First-principles data

Within BLYP, dolomite-type MgCdC2O6 (R-3) is found to have a mean atomic volume of 11 Å³/atom. In experiments on it, the volume is 10.30 Å³/atom (diffraction).
Hf6ScGaN (F-43m) was studied in PBEsol, where its mean atomic volume equals 19 Å³/atom.
Within r2SCAN, MnWP₂ (P6₃/mmc) (remark: doubtful) is found to have a mean atomic volume of 14 Å³/atom.
Within vdW-DF3-opt1, InSnO₃ (P3̄1m) is found to have a mean atomic volume of 17 Å³/atom.
BaSr₃Cd₄Bi₄S₂ (Amm2) was studied in PET-OMAD-S (machine-learned potential), where its mean atomic volume equals 31 Å³/atom.
MnTaSe₃ (P2₁/m) was studied in r²SCAN+rVV10 (remark: doubtful: it relaxed to a cell whose proportions differ from the given one's by over 8%), where its mean atomic volume equals 21 Å³/atom.
CoRuAgCu (Pmm2) was studied in SevenNet-0 (machine-learned potential), where its mean atomic volume equals 14 Å³/atom.
Fe₈Co₃Pt₂Ni₃ (Amm2) (biaxially strained by -0.8% in the (100) plane) was studied in PET-OMat-S (machine-learned potential), where its mean atomic volume equals 12 Å³/atom.
TaFeGa₅ (P4/mmm) was studied in PET-OMat-S (machine-learned potential), where its mean atomic volume equals 16 Å³/atom.
Within SevenNet-l3i5 (machine-learned potential), Y₂STeH₂ (P3̄m1) is found to have a mean atomic volume of 18 Å³/atom.
Within PET-OMAD-S+D3(BJ) (machine-learned potential), Ga₂Al₂PSb₃ (P1) is found to have a mean atomic volume of 26 Å³/atom.
TaV₃Ni₄ (Pmm2) was studied in PBEsol, where its mean atomic volume equals 12 Å³/atom.